Computed values

In$_{7}$GaP$_{8}$ in Fmm2, #42; DD-r²SCANH; theoretical max. energy gap near E$_{F}$ 1.644 eV; theoretical energy of the lowest unoccupied state relative to the highest occupied state 1.644 eV
KLaTi$_{2}$O$_{6}$ in Imm2, #44; HISS; theoretical max. energy gap near E$_{F}$ 4.169 eV; theoretical energy of the lowest unoccupied state relative to the highest occupied state 4.169 eV
moissanite-6H (SiC); DD-PBE0; theoretical max. energy gap near E$_{F}$ 2.993 eV; theoretical energy of the lowest unoccupied state relative to the highest occupied state 2.993 eV [experimental value: band gap = 3.0 eV (6H, UV-Vis-NIR transmission)]
Ga3Al4As7 in Cm; HSEsol; theoretical max. energy gap near E$_{F}$ 1.975 eV; theoretical energy of the lowest unoccupied state relative to the highest occupied state 1.975 eV
Bi$_{4}$Si$_{3}$O$_{12}$ in I$\bar{4}$3d, #220; GW (G0W0@r²SCAN); theoretical max. energy gap near E$_{F}$ 5.736 eV; theoretical energy of the lowest unoccupied state relative to the highest occupied state 5.736 eV [experimental value: optical gap = 4.35 eV (single crystal, transmission cut-off wavelength)]
CaMgP$_{2}$Se$_{6}$, Mg$_{Se}^{0}$ defect in a sheet, 30-atom cell; HISS; theoretical max. energy gap near E$_{F}$ 2.006 eV; theoretical energy of the lowest unoccupied state relative to the highest occupied state 2.006 eV
LaBiAl$_{2}$O$_{6}$ in Imm2, #44; hybrid DFT (HSE06); theoretical max. energy gap near E$_{F}$ 4.781 eV; theoretical energy of the lowest unoccupied state relative to the highest occupied state 4.781 eV
In3Al3NP5 in P3m1, Ga substituting for Al (site 1 of 3), 1 in 9; hybrid DFT (HSE06); theoretical max. energy gap near E$_{F}$ 0.244 eV; theoretical energy of the lowest unoccupied state relative to the highest occupied state 0.244 eV
InGaAs$_{2}$ in P$\bar{4}$m2, #115, Ga$_{In}^{0}$ defect, 32-atom cell; M08-HX; theoretical max. energy gap near E$_{F}$ 3.154 eV; theoretical energy of the lowest unoccupied state relative to the highest occupied state 3.154 eV [experimental value: undoped Ga0.5In0.5As (alloy, F-43m): band gap = 0.75 eV]
alpha-As2Te3 in C2/m, Zn substituting for As (6-fold site), 1 in 12; r²SCAN+rVV10; theoretical max. energy gap near E$_{F}$ 0.619 eV; theoretical energy of the lowest unoccupied state relative to the highest occupied state 0.000 eV [experimental value: undoped As2Te3 (C2/m): band gap = 1.0 eV (298 K)]
MgCd3S4 in P3m1; hybrid DFT (HSE06); theoretical max. energy gap near E$_{F}$ 2.548 eV; theoretical energy of the lowest unoccupied state relative to the highest occupied state 2.548 eV
In$_{3}$Ga$_{5}$Se$_{6}$S$_{2}$ in P3m1, #156, S$_{Se}^{0}$ defect (site 1 of 6), 48-atom cell; DFT (r2SCAN); theoretical max. energy gap near E$_{F}$ 0.929 eV; theoretical energy of the lowest unoccupied state relative to the highest occupied state 0.929 eV
Mg$_{2}$ZrO$_{4}$ in I4$_{1}$/amd, #141, Na$_{Mg}$ defect, 1 in 8; hybrid DFT (HSE06); theoretical max. energy gap near E$_{F}$ 5.290 eV; theoretical energy of the lowest unoccupied state relative to the highest occupied state 0.000 eV; net spin magnetic moment per cell 1 Bohr magnetons; highest spin moment of any atom 0.189 Bohr magnetons
K$_{2}$AuP in Cmcm, #63; MS1; theoretical max. energy gap near E$_{F}$ 1.113 eV; theoretical energy of the lowest unoccupied state relative to the highest occupied state 1.113 eV
HgZn5S4Te2 in R3, P substituting for S (site 1 of 2), 1 in 8; hybrid DFT (HSE06); theoretical max. energy gap near E$_{F}$ 1.498 eV; theoretical energy of the lowest unoccupied state relative to the highest occupied state 0.000 eV
Sc$_{3}$Cd$_{2}$InO$_{8}$ in Cm, #8, V$_{O}^{0}$ defect (site 8 of 8), 28-atom cell; DFT (r2SCAN); theoretical max. energy gap near E$_{F}$ 2.179 eV; theoretical energy of the lowest unoccupied state relative to the highest occupied state 2.179 eV
Sr$_{2}$CdAsSb in Cmc2$_{1}$, #36; hybrid DFT (HSE06); theoretical max. energy gap near E$_{F}$ 0.947 eV; theoretical energy of the lowest unoccupied state relative to the highest occupied state 0.947 eV
orthorhombic LaInO$_{3}$ in Pnma, #62, Lu$_{La}$ defect, 1 in 8; hybrid DFT (HSE06); theoretical max. energy gap near E$_{F}$ 4.249 eV; theoretical energy of the lowest unoccupied state relative to the highest occupied state 4.249 eV
Cs$_{2}$NaTlF$_{6}$ in Fm$\bar{3}$m, #225; mBJ; theoretical max. energy gap near E$_{F}$ 5.655 eV; theoretical energy of the lowest unoccupied state relative to the highest occupied state 5.655 eV
Sn$_{2}$Si$_{4}$C$_{5}$Ge in P2, #3, V$_{C}^{0}$ defect (site 2 of 3), 48-atom cell; hybrid DFT (HSE06); theoretical max. energy gap near E$_{F}$ 0.440 eV; theoretical energy of the lowest unoccupied state relative to the highest occupied state 0.440 eV
wurtzite MgSe in P6$_{3}$mc, #186; GW (G0W0@r²SCAN); theoretical max. energy gap near E$_{F}$ 4.342 eV; theoretical energy of the lowest unoccupied state relative to the highest occupied state 4.342 eV [experimental value: MgSe (zinc blende, F-43m): band gap = 4.05 eV (300 K)]
CaSnO3 in R-3, Ir substituting for Sn, 1 in 8; hybrid DFT (HSE06) (remark: doubtful); theoretical max. energy gap near E$_{F}$ 1.783 eV [experimental value: undoped CaSnO3 (R-3): band gap = 4.4 eV (powder, optical absorption)]
Zn$_{3}$Ta$_{2}$O$_{8}$ in C2/c, #15; hybrid DFT (HSE06); theoretical max. energy gap near E$_{F}$ 5.465 eV; theoretical energy of the lowest unoccupied state relative to the highest occupied state 5.465 eV [experimental value: band gap = 4.5 eV (powder, UV-Vis diffuse reflectance)]
AuO in P2$_{1}$/c, #14, S$_{O}$ defect, 1 in 16; PBE0; theoretical max. energy gap near E$_{F}$ 1.537 eV; theoretical energy of the lowest unoccupied state relative to the highest occupied state 1.537 eV
InGa4AlSb6 in P2; DD-RSH-CAM; theoretical max. energy gap near E$_{F}$ 0.741 eV; theoretical energy of the lowest unoccupied state relative to the highest occupied state 0.741 eV
GeSb$_{2}$Te$_{4}$ in R3m, #160, Ti$_{Ge}$ defect, 1 in 7; hybrid DFT (HSE06); theoretical max. energy gap near E$_{F}$ 0.454 eV; net spin magnetic moment per cell 2 Bohr magnetons; highest spin moment of any atom 1.009 Bohr magnetons
C40 CrSi2 in P6222, Te substituting for Cr, 4.17% Te; r²SCAN0+SOC (remark: doubtful); theoretical max. energy gap near E$_{F}$ 1.276 eV; theoretical energy of the lowest unoccupied state relative to the highest occupied state 1.276 eV [experimental value: undoped CrSi2 (P6222): band gap = 0.3 eV (300 K)]
Cs3ReO5 in Cmcm, S substituting for O (site 3 of 3), 1 in 20; hybrid DFT (HSE06); theoretical max. energy gap near E$_{F}$ 3.186 eV; theoretical energy of the lowest unoccupied state relative to the highest occupied state 3.186 eV
MgSn$_{2}$O$_{3}$ in Pmmn, #59; HSE06+D3(BJ); theoretical max. energy gap near E$_{F}$ 1.511 eV; theoretical energy of the lowest unoccupied state relative to the highest occupied state 1.511 eV
Rb$_{5}$NaO$_{2}$Te in P4/mmm, #123; hybrid DFT (HSE06); theoretical max. energy gap near E$_{F}$ 1.639 eV; theoretical energy of the lowest unoccupied state relative to the highest occupied state 1.639 eV
Ca3Cu2Zn2P4 in P-3m1; hybrid DFT (HSE06) (remark: doubtful); theoretical max. energy gap near E$_{F}$ 0.682 eV
Rb2Ag2ZrSe2Te2 in C2, neutral Te-on-Ag antisite (site 2 of 2), 36-atom cell; HSE03; theoretical max. energy gap near E$_{F}$ 1.280 eV; net spin magnetic moment per cell 1 Bohr magnetons; highest spin moment of any atom 0.171 Bohr magnetons